PBE0 predicts that a neutral Pb-on-Te antisite (site 3 of 3) in Pb3Zn2S2Te3 (space group Cm) (30-atom cell) has a theoretical widest gap near the Fermi level of 1.371 eV and a theoretical gap between filled and empty levels of 1.371 eV.
HSE06 predicts that a Ru dopant on a Sr site (17-fold site) in β-strontium orthosilicate (space group P2_1/c) (1 in 8) has a theoretical widest gap near the Fermi level of 2.704 eV, a theoretical gap between filled and empty levels of 2.704 eV, a net spin moment of the cell of 4 μB and a largest spin moment on one atom of 2.911 μB.
HISS gives Se substituting for C in CuCNS (space group P63mc) (1 in 8) a theoretical widest gap near the Fermi level of 1.753 eV and a theoretical gap between filled and empty levels of 1.741 eV. As measured, undoped CuCNS (P63mc) has a band gap of 3.6 eV.
GGA-PBEsol predicts that a Pb dopant on an In site in InAl7As8 (space group Pmm2) (1 in 4) has a theoretical widest gap near the Fermi level of 0.765 eV and a theoretical gap between filled and empty levels of 0.000 eV.